Compound	Space group	System	observed	Functional	Result
Br6 Cd1 Pt1	R$\bar{3}$m, rhombohedral	-	-	PBE+D3(BJ)	density 4.782 g/cm³; mean distance to the nearest neighbour 2.537 Å; lattice constant a 11.71 Å; lattice constant c 6.908 Å; mean distance from the Br site to its first shell of neighbours 2.499 Å
ZnMn2Se4	Fd-3m	+2.4% biaxial strain in the (001) plane	-	GGA-PBE	density 5.279 g/cm³; mean distance to the nearest neighbour 2.512 Å; shortest distance from Se to its first shell of neighbours 2.499 Å; longest distance from Se to its first shell of neighbours 2.612 Å; strain normal to the (001) plane -3.406 %
ordered Mg$_{0.5}$Zn$_{0.5}$SiO$_{3}$	C2/c, monoclinic	-	-	GGA-PBEsol	density 2.858 g/cm³; mean distance to the nearest neighbour 1.690 Å; lattice constant a 10.91 Å; lattice constant b 10.89 Å; lattice constant c 5.456 Å; β of the conventional cell 120.0 °
Br2 H1 Mg1 Rb1	Pmmm, orthorhombic	-	-	GGA-PBEsol	density 3.754 g/cm³; mean distance to the nearest neighbour 2.557 Å; lattice constant a 3.857 Å; lattice constant b 4.017 Å; lattice constant c 7.726 Å; mean distance from the Rb site to its 8 nearest neighbours 3.413 Å
N3 W4	I4/mmm, tetragonal	-	-	GGA-PBEsol	density 16.86 g/cm³; mean distance to the nearest neighbour 2.115 Å; lattice constant a 4.219 Å; lattice constant c 8.601 Å; mean distance from the W site to its first shell of neighbours 2.149 Å
hexagonal graphite (C)	-	-	density 3.52 g/cm³ (hexagonal diamond (lonsdaleite, 2H), theoretical density from lattice constants), a = 2.47, c = 6.724 Å (2H graphite, X-ray powder diffraction)	rev-vdW-DF2	density 2.283 g/cm³; mean distance to the nearest neighbour 1.424 Å; lattice constant a 2.466 Å; lattice constant c 6.639 Å; shortest distance from C to another atom 1.424 Å
Ga1 Mn1	Pm$\bar{3}$m, cubic	-	-	GGA-PBE	density 8.001 g/cm³; mean distance to the nearest neighbour 2.561 Å; lattice constant a 2.958 Å; mean distance from the Mn site to its 8 nearest neighbours 2.561 Å
C1 Si1 Ta1 V1	R3m, rhombohedral	-	-	GGA-PBE	density 8.683 g/cm³; mean distance to the nearest neighbour 2.230 Å; lattice constant a 3.040 Å; lattice constant c 19.49 Å; mean distance from the V site to its 3 nearest neighbours 2.032 Å
Ge4 Si1 Ti3	P3m1, trigonal	-	-	r²SCAN	density 3.936 g/cm³; mean distance to the nearest neighbour 2.473 Å; lattice constant a 4.049 Å; lattice constant c 13.73 Å; mean distance from the Ti site to its 4 nearest neighbours 2.530 Å
Co2 S4 Zn1	Fd$\bar{3}$m, cubic	-1.2% biaxial strain in the (110) plane	-	GGA-PBEsol	density 4.922 g/cm³; mean distance to the nearest neighbour 2.229 Å; shortest distance from S to its first shell of neighbours 2.215 Å; longest distance from S to its first shell of neighbours 2.304 Å; strain normal to the (110) plane 0.985 %
Bi1 Fe2 La1 O6	R3, rhombohedral	-	-	GGA-PBE	density 7.334 g/cm³; mean distance to the nearest neighbour 2.049 Å; lattice constant a 5.619 Å; lattice constant c 13.80 Å; mean distance from the La site to its 6 nearest neighbours 2.505 Å
LaTiPb	P63/mmc	-	-	GGA-PBEsol	density 8.932 g/cm³; mean distance to the nearest neighbour 3.047 Å; lattice constant a 5.101 Å; lattice constant c 6.500 Å; mean distance from the Ti site to its 3 nearest neighbours 2.945 Å
Al2 C2 Ca1	P2/m, monoclinic	-	-	r²SCAN	density 2.678 g/cm³; lattice constant a 4.241 Å; lattice constant b 3.177 Å; β of the conventional cell 108.0 °
Al	Fm-3m	-3.6% biaxial strain in the (110) plane	unstrained Al (Fm-3m): density 2.7 g/cm³ (cast)	GGA-PBE	density 2.795 g/cm³; mean distance to the nearest neighbour 2.752 Å; shortest distance from Al to its first shell of neighbours 2.752 Å; longest distance from Al to its first shell of neighbours 2.993 Å; strain normal to the (110) plane 4.818 %
Ge1 Hf1 O4	P2$_{1}$, monoclinic	-	-	GGA-PBE	density 3.980 g/cm³; mean distance to the nearest neighbour 1.820 Å; lattice constant a 6.120 Å; lattice constant b 5.297 Å; lattice constant c 8.111 Å; β of the conventional cell 90.03 °
AgIn5S8	F-43m	+1% biaxial strain in the (001) plane	unstrained Ag0.5In2.5S4 (alloy, spinel, Fd-3m): density 4.92 g/cm³ (X-ray density)	GGA-PBEsol	density 4.918 g/cm³; mean distance to the nearest neighbour 2.512 Å; shortest distance from S to its first shell of neighbours 2.468 Å; longest distance from S to its first shell of neighbours 2.695 Å; strain normal to the (001) plane -1.502 %
C5 Hf1 Si4	R3m, rhombohedral	-	-	GGA-PBE	density 5.048 g/cm³; mean distance to the nearest neighbour 1.925 Å; lattice constant a 3.171 Å; lattice constant c 39.75 Å; mean distance from the Hf site to its 4 nearest neighbours 2.115 Å
Hf1 Mo1	Cmmm, orthorhombic	-	-	GGA-PBE	density 12.41 g/cm³; mean distance to the nearest neighbour 2.790 Å; lattice constant a 3.353 Å; lattice constant b 4.912 Å; lattice constant c 4.461 Å; mean distance from the Hf site to its 14 nearest neighbours 3.074 Å
half-Heusler ScAuSn	F$\bar{4}$3m, cubic	-	a = 6.419 Å (diffraction)	r²SCAN	density 8.847 g/cm³; mean distance to the nearest neighbour 2.801 Å; lattice constant a 6.469 Å; mean distance from the Sc site to its 4 nearest neighbours 2.801 Å
Mg1 S6 Zn5	P3m1, trigonal	-	-	DFT-LDA	density 3.918 g/cm³; mean distance to the nearest neighbour 2.307 Å; lattice constant a 3.776 Å; lattice constant c 18.66 Å; mean distance from the S site to its 4 nearest neighbours 2.319 Å
Au1 O4 Re1	I4$_{1}$/a, tetragonal	-	-	GGA-PBEsol	density 9.123 g/cm³; mean distance to the nearest neighbour 1.866 Å; lattice constant a 5.456 Å; lattice constant c 10.94 Å; mean distance from the Au site to its 8 nearest neighbours 2.531 Å
Hf1 Mo1 O4	P2$_{1}$/c, monoclinic	-	-	GGA-PBEsol	density 7.927 g/cm³; mean distance to the nearest neighbour 2.019 Å; lattice constant a 5.690 Å; lattice constant b 4.773 Å; lattice constant c 5.690 Å; β of the conventional cell 113.4 °
As1 Cd1 Li1 O4	I$\bar{4}$, tetragonal	-	-	GGA-PBE	density 4.061 g/cm³; mean distance to the nearest neighbour 1.840 Å; lattice constant a 5.165 Å; lattice constant c 7.919 Å; mean distance from the Cd site to its 4 nearest neighbours 2.233 Å
Al2 As5 Sc2 Y1	R3m, rhombohedral	-	-	GGA-PBE	density 4.883 g/cm³; mean distance to the nearest neighbour 2.700 Å; lattice constant a 3.870 Å; lattice constant c 47.78 Å; mean distance from the As site to its 6 nearest neighbours 2.746 Å
CdSnZnO3	P4mm	-	-	rev-vdW-DF2	density 6.096 g/cm³; mean distance to the nearest neighbour 2.135 Å; lattice constant a 3.955 Å; lattice constant c 12.00 Å; mean distance from the Cd site to its 4 nearest neighbours 2.246 Å
Cd3 Na1	Pm$\bar{3}$m, cubic	-	-	GGA-PBEsol	density 6.789 g/cm³; mean distance to the nearest neighbour 3.146 Å; lattice constant a 4.450 Å; mean distance from the Cd site to its 12 nearest neighbours 3.146 Å
Co1 Hf2 Mn1	I4mm, tetragonal	-	-	GGA-PBEsol	density 13.08 g/cm³; mean distance to the nearest neighbour 2.677 Å; lattice constant a 6.218 Å; lattice constant c 12.37 Å
Co6 Ru1 W1	P$\bar{6}$m2, hexagonal	-	-	GGA-PBE	density 11.57 g/cm³; mean distance to the nearest neighbour 2.495 Å; lattice constant a 5.091 Å; lattice constant c 4.083 Å; mean distance from the Ru site to its 12 nearest neighbours 2.532 Å
Cu2 Ni2 Ru1	I4/mmm, tetragonal	-	-	GGA-PBEsol	density 10.04 g/cm³; mean distance to the nearest neighbour 2.466 Å; lattice constant a 2.503 Å; lattice constant c 18.25 Å; mean distance from the Ru site to its 12 nearest neighbours 2.598 Å
H3 K1 Sr1	Pm$\bar{3}$m, cubic	-	-	GGA-PBEsol	density 2.271 g/cm³; mean distance to the nearest neighbour 2.469 Å; lattice constant a 4.561 Å; mean distance from the K site to its 6 nearest neighbours 2.280 Å
InGa3Al2P6	Cm	-	-	GGA-PBE	density 3.590 g/cm³; mean distance to the nearest neighbour 2.392 Å; lattice constant a 20.50 Å; lattice constant b 3.946 Å; lattice constant c 6.839 Å; β of the conventional cell 109.4 °
GaAl5Sb6	Pm	-	-	GGA-PBEsol	density 4.428 g/cm³; mean distance to the nearest neighbour 2.663 Å; lattice constant a 7.540 Å; lattice constant b 4.361 Å; lattice constant c 10.67 Å; β of the conventional cell 90.06 °